{"formula": "PaIr3", "sg": "Pm-3m", "case": "-1.2% biaxial strain in the (001) plane", "xc": "PET-MAD-S 1.6 (machine-learned potential)", "cell volume per atom [Å³/atom]": 16.8, "measured": "unstrained PaIr3 (Pm-3m): volume 16.57 Å³/atom (diffraction)"}
{"formula": "B1 KF", "xc": "DFT (r2SCAN)", "cell volume per atom [Å³/atom]": 18.7, "measured": "volume 19.11 Å³/atom (diffraction)"}
{"formula": "GaAl3P4", "sg": "Cm", "xc": "PET-MAD-S 1.6 (machine-learned potential)", "cell volume per atom [Å³/atom]": 20.5}
{"formula": "ordered Zr0.5Hf0.5O2", "sg": "P-4m2, no. 115", "xc": "DFT (PBE)", "cell volume per atom [Å³/atom]": 11.4}
{"formula": "RuSi2 (ruthenium silicide)", "sg": "Fm-3m, no. 225", "xc": "DFT (PBE)", "cell volume per atom [Å³/atom]": 15.3}
{"formula": "CsMnAs (cesium manganese arsenide)", "sg": "P4/nmm, no. 129", "xc": "DFT (PBE)", "cell volume per atom [Å³/atom]": 37.4}
{"formula": "Ge3SSeTe", "sg": "Cm, no. 8", "xc": "DFT (PBE)", "cell volume per atom [Å³/atom]": 25.0}
{"formula": "CsCl-type ZrPt", "xc": "MACE-MPA-0 (machine-learned potential)", "cell volume per atom [Å³/atom]": 19.0, "measured": "volume 18.13 Å³/atom (diffraction)"}
{"formula": "PbZn5Se3Te3", "sg": "P3m1", "xc": "PBE+U", "cell volume per atom [Å³/atom]": 28.1}
{"formula": "ordered Zr0.25Ti1.75N", "sg": "Cm, no. 8", "xc": "GFN1-xTB (tight binding)", "remark": "doubtful: it relaxed to a cell whose proportions differ from the given one's by over 8%", "cell volume per atom [Å³/atom]": 12.3}
{"formula": "SrAl2ZrO6 (strontium aluminum zirconium oxide)", "sg": "R32, no. 155", "case": "under 12 GPa pressure", "xc": "rigid-ion Morse (force field)", "cell volume per atom [Å³/atom]": 9.8}
{"formula": "anti-K2NiF4-type Ba4Sb2O", "xc": "SCAN", "cell volume per atom [Å³/atom]": 36.3, "measured": "volume 33.55 Å³/atom (diffraction)"}
{"formula": "GeO2", "sg": "Ima2", "xc": "DFT (PBEsol)", "cell volume per atom [Å³/atom]": 19.2, "measured": "GeO2 (P42/mnm): volume 9.20 Å³/atom (diffraction)"}
{"formula": "AlB2-type CrB2", "case": "under 4 GPa pressure", "xc": "MACE-MPA-0 (machine-learned potential)", "cell volume per atom [Å³/atom]": 7.4, "measured": "CrB2 (P6/mmm) at ambient pressure: volume 7.82 Å³/atom (diffraction)"}
{"formula": "SnGeO4", "sg": "I41/a", "xc": "rigid-ion Morse (force field)", "cell volume per atom [Å³/atom]": 10.9}
{"formula": "ordered W0.5Mo0.5SSe", "sg": "Cm, no. 8", "xc": "GFN1-xTB (tight binding)", "remark": "doubtful: it relaxed to a cell whose proportions differ from the given one's by over 8%", "cell volume per atom [Å³/atom]": 18.1}
{"formula": "LiNi2Cu3F12", "sg": "Cmmm", "xc": "PBE+U", "cell volume per atom [Å³/atom]": 11.5}
{"formula": "Hf2Ti2VSi3 (hafnium titanium vanadium silicide)", "sg": "Pm, no. 6", "case": "(010)-plane biaxial strain: +1.5%", "xc": "DFT (PBE)", "cell volume per atom [Å³/atom]": 16.8}
{"formula": "cubic HfO2", "sg": "Fm-3m", "xc": "PW91", "cell volume per atom [Å³/atom]": 10.9, "measured": "volume 11.15 Å³/atom (diffraction)"}
{"formula": "ordered W0.5Mo0.5SeTe", "sg": "P3m1, no. 156", "case": "under 1 GPa pressure", "xc": "MACE-MPA-0+D3(BJ) (machine-learned potential)", "cell volume per atom [Å³/atom]": 21.9}
{"formula": "GaAl6N7 (gallium aluminum nitride)", "sg": "R3m, no. 160", "case": "(0001)-plane biaxial strain: +0.5%", "xc": "SevenNet-l3i5+D3(BJ) (machine-learned potential)", "cell volume per atom [Å³/atom]": 10.7}
{"formula": "B20 NiSi", "sg": "P213", "case": "+1.5% uniaxial strain along [110]", "xc": "DFT (PBE)", "cell volume per atom [Å³/atom]": 11.6, "measured": "unstrained NiSi (Pnma): volume 12.09 Å³/atom (diffraction)"}
{"formula": "Sc2SeTe2", "sg": "R-3m, no. 166", "xc": "vdW-DF-cx", "cell volume per atom [Å³/atom]": 27.0}
{"formula": "ordered W0.5Mo1.5AgPt", "sg": "Pmm2, no. 25", "xc": "DFT (PBEsol)", "cell volume per atom [Å³/atom]": 15.3}
{"formula": "TaW2Mo3C6 (tantalum tungsten molybdenum carbide)", "sg": "P3m1, no. 156", "xc": "DFT (PBE)", "cell volume per atom [Å³/atom]": 10.7}
{"formula": "VWO5 (vanadium tungsten oxide)", "sg": "I4mm, no. 107", "xc": "DFT (PBEsol)", "cell volume per atom [Å³/atom]": 16.4}
{"formula": "InB2Sb3", "sg": "Imm2, no. 44", "xc": "PET-MAD-S 1.6 (machine-learned potential)", "cell volume per atom [Å³/atom]": 22.5}
{"formula": "cubic ZnS", "xc": "DFT (r2SCAN)", "cell volume per atom [Å³/atom]": 19.6, "measured": "volume 19.78 Å³/atom (diffraction)"}
{"formula": "Cs2AgBiBr6 (cesium silver bismuth bromide)", "sg": "I4/mmm, no. 139", "xc": "SevenNet-0+D3(BJ) (machine-learned potential)", "cell volume per atom [Å³/atom]": 36.2}
{"formula": "NbSbO5", "sg": "Cc, no. 9", "xc": "MACE-MPA-0 (machine-learned potential)", "cell volume per atom [Å³/atom]": 12.4}
{"formula": "AlH3 (aluminum hydride)", "sg": "Pnnm, no. 58", "xc": "DFT (PBEsol)", "cell volume per atom [Å³/atom]": 9.6, "measured": "volume 9.52 Å³/atom (293 K, diffraction)"}
{"formula": "FeSi", "sg": "Fm-3m", "xc": "RPBE", "remark": "not the ground state", "cell volume per atom [Å³/atom]": 13.5}